Simulation summary

- Y2O2Te [I4/mmm]: HSE06@PBE theoretical band gap 1.76 eV
- palladium platinum cobalt oxide Pd2PtCo3O6, film with its surfaces parallel to the (100) planes, about 13 Å thick (on the ordered crystal's own axes): PBE theoretical band gap 0.00 eV
- rutile GeO2(100) slab [P4_2/mnm], 6.6 Å film: HSE06@PBE theoretical band gap 4.03 eV; vs observed: bulk GeO2 (rutile, P42/mnm): band gap = 4.68 eV (10 K, optical absorption)
- TiSSe [R3m], isolated sheet, 3 layers: PBE+D3(BJ) (remark: doubtful: the smearing may have much effect on the result) theoretical band gap 0.15 eV
- orthorhombic ZnSiN2 [Pna21]: AM05 theoretical band gap 3.60 eV
- TiSn3S4TeSe3 [Cm]: r²SCAN theoretical band gap 0.00 eV
- β-MoSi2 [P6_222]: r²SCAN theoretical band gap 0.15 eV
- ordered In0.5Ga0.5AlO3(10-10) slab [P-3m1], 8.2 Å film: PBEsol theoretical band gap 1.71 eV
- nickel silicide NiSi, film with its surfaces parallel to the (001) planes, about 9 Å thick, with Fe for the outermost Ni: PBEsol theoretical band gap 0.00 eV
- monoclinic ZnWO4(001) slab, 7.5 Å film: HSE06@PBE theoretical band gap 4.61 eV
- Pt2Ni intermetallic, film with its surfaces parallel to the (0001) planes, about 13 Å thick ({111} on the underlying cubic axes), with Pd for the outermost Pt: LDA theoretical band gap 0.00 eV
- ordered InSb0.75As0.25 [I-42m]: r²SCAN+SOC theoretical band gap 0.00 eV
- CrSi2-type TaGe2(0001) slab, 9.1 Å film: rSCAN theoretical band gap 0.00 eV; vs observed: bulk TaGe2 (C40, P6222): band gap = 0 eV (a metal, no gap)
- Na3AlGeSe(010) slab [Ima2], 6.9 Å film: HSE06@PBE theoretical band gap 1.04 eV
- aluminum arsenide AlAs: GW (G0W0@PBE) theoretical band gap 1.94 eV; vs observed: band gap = 2.15 eV (zincblende, 298 K)
- copper thallium selenide CuTlSe2 [I-42d], (110) surface plane, 4.1 Å film: PBEsol theoretical band gap 0.26 eV